First-principles data

According to GW (G₀W₀@r2SCAN), a neutral native tellurium interstitial (Te_i) in Zn7MgSe2Te6 (space group #1) (32-atom cell) has a computed widest band gap in the vicinity of the Fermi level of 2.270 eV and a computed gap between the highest occupied and lowest unoccupied levels of 2.270 eV. When Rb2Se5 (P212121) is measured, the volume is 32.22 Å³/atom (diffraction). According to DFT-PBEsol, Rb2Se5 (space group C2/m) has a mean atomic volume of 29.8 Å^3/atom. According to DFT-r2SCAN, SnIn8 (0 0 1) (space group #139) (7.5 Å film) (remark: doubtful) has a DOS near E_F (about ±0.2 eV) of 0.398 states/eV per atom. According to DFT-PBEsol, the (110) surface of WMo9 (space group P4/mmm) (8.9 Å film) has a workfunction of 4.69 eV. At the TM level, a slab cut parallel to the (001) plane of Zn3Y (about 10 Å thick, with Hg for the outermost Zn) shows a DOS near E_F (about ±0.2 eV) of 0.547 states/eV per atom. At the DFT-PBEsol level, a gold dopant on an iron site (Au_Fe) in Ni5Pd2Fe (space group #55) (1 in 4) shows a DOS near E_F (about ±0.4 eV) of 1.246 states/eV per atom, an electron spin polarization in an energy window around E_F of -55.87 %, a M_tot per cell of 24.22 Bohr magnetons and a largest on-site spin moment of 2.974 Bohr magnetons. According to r2SCAN+rVV10, the (100) surface of orthorhombic TlO4Cl (space group Pnma) (9.3 Å film) has an E_vac − E_VBM of 7.18 eV. According to DFT-r2SCAN, a fluorine dopant on a nitrogen site (F_N) (next to 4 Hf and 2 Zr) in ZrHf3N2 (space group #12) (1 in 12) has a substitutional energy of 0.20 eV.